At the PBEsol+DMFT level, Mn3GaN (space group No. 221) shows a largest long-lived d-shell local moment in the paramagnetic state of 3.000 Bohr magnetons and a largest instantaneous d-shell magnetic moment of 3.310 Bohr magnetons.
At the r2SCAN meta-GGA level, MgLaNi2Ge2 (space group P-3m1) shows a ρλ product along [001] of 19.14 10⁻¹⁶ Ω m².
According to DFT (PBEsol), CaMg2Al2 (space group No. 139) has an atomic volume of 23.6 A^3/atom.
Experimentally, BaPbO3 (C2/m) has a volume of 15.47 Å³/atom (diffraction). According to TM, cubic BaPbO3 (space group No. 221) has an atomic volume of 16.0 A^3/atom.
According to r²SCAN+rVV10, 2H-WTe2 ((0001) biaxial strain, ε = +1.6%) has a total energy per atom referenced to zero strain of 6.420 meV atom⁻¹ and an average of the two in-plane principal stresses (tension taken as positive) of 2.447 GPa.
At the rMGGAC level, Mn2FeSi (space group No. 216) (at the lattice parameters of Mn2FeGe) (remark: doubtful) shows a density of states within about 0.2 eV of the Fermi energy of 0.279 states/eV per atom, an average Fermi velocity of 3.324 10⁵ m/s, a spin polarization around the Fermi energy of 18.42 % and a maximum site-projected spin moment of 3.627 Bohr magnetons.
Experimentally, unstrained CuSbS2 (orthorhombic chalcostibite, Pnma) has a smallest direct gap of 1.41 eV (powder, UV-VIS-NIR diffuse reflectance). At the HSE06 hybrid DFT level, chalcostibite CuSbS2 ((100) biaxial strain, ε = -1.2%) shows a calculated minimum direct band gap of 1.718 eV.
At the HSE06 hybrid DFT level, Rb2VF4 (space group I4/mmm) (+1% biaxial strain in the (001) plane) shows a calculated E_gap of 3.23 eV.
According to SOGGA, Sr2Se3 (space group No. 109) (remark: without LO-TO splitting) has a highest optical phonon frequency at Γ of 240 cm-1.
At the DFT (PBEsol) level, ordered EuSe0.25Te0.75 (space group No. 166) shows a density of 7.159 g/cc, an average nearest-neighbour interatomic distance of 3.123 Å, a unit-cell parameter a of 4.437 Å, a c of 43.66 Å and a ⟨d⟩ from the Eu site to its 6 NNs of 3.143 Å.
At the HSE06 hybrid DFT level, Sc4PAsBi2 (space group P2/m) (remark: without LO-TO splitting) shows a highest optical phonon frequency at Γ of 280 cm-1.
At the OFR2 level, SrMg3Ag2 (space group No. 191) shows a density of states within about 0.2 eV of the Fermi energy of 0.524 states/eV per atom.
According to r²SCAN+D3(BJ)-ATM, Rb2PdCd2Cl8 (space group No. 12) has an atomic volume of 26.1 A^3/atom.
At the LAK level, VTa2N3 (space group No. 155) (at the lattice parameters of VW2N3) shows a density of states within about 0.2 eV of the Fermi energy of 0.033 states/eV per atom.
At the PET-OMAD-S (machine-learned potential) level, Cs2AgIrCl6 (space group No. 164) shows an elastic modulus C44 of 0.91 GPa, an isotropic Poisson ratio (VRH) of 0.316, a longitudinal sound velocity v_l (polycrystalline) of 1.787 km s⁻¹, a polycrystalline shear wave velocity of 0.927 km s⁻¹ and a Debye characteristic temperature from elastic data of 100.5 K.
According to DD-PBE0, In2Si2O7 (space group No. 12) (uniaxial [001] strain of -1%) (remark: doubtful: the step to a band edge, which was taken from another method's bands, may not hold here) has a calculated E_gap of 6.19 eV.
According to HSE06 hybrid DFT, Sr3TaVO8 (space group R3m) (remark: doubtful) has a harmonic mean of the directional hole effective masses of 2.373 m_0.
At the r2SCAN meta-GGA level, BaSr2NiO4 (space group No. 15) (remark: without LO-TO splitting) shows a highest optical phonon frequency at Γ of 632 cm-1.
According to SCAN+rVV10, Ga5AlP4Sb2 (space group No. 25) has a calculated E_gap of 0.54 eV.
According to HSE06 hybrid DFT, AlVO4 (space group No. 12) has a calculated minimum direct band gap of 3.921 eV.
At the vdW-DF3-opt1 level, BaAg2SnS2Se2 (space group No. 5) (remark: doubtful: it includes the strain energy of another functional's geometry) shows an E_form of -0.80 eV atom⁻¹.
At the DFT (PBEsol) level, RbK2ScCl6 (space group No. 148) (uniaxial [11-20] strain of +0.5%) shows a static ε_r of 6.1.
When SrO2 (I4/mmm) is measured, the highest zone-centre phonon is 865 cm⁻¹ (powder, Raman). According to HSE06 hybrid DFT, SrO2 (space group No. 63) (remark: without LO-TO splitting) has a highest optical phonon frequency at Γ of 942 cm-1.
According to r2SCAN meta-GGA, AgZrSe2 (space group No. 164) has an E_form of -1.00 eV atom⁻¹.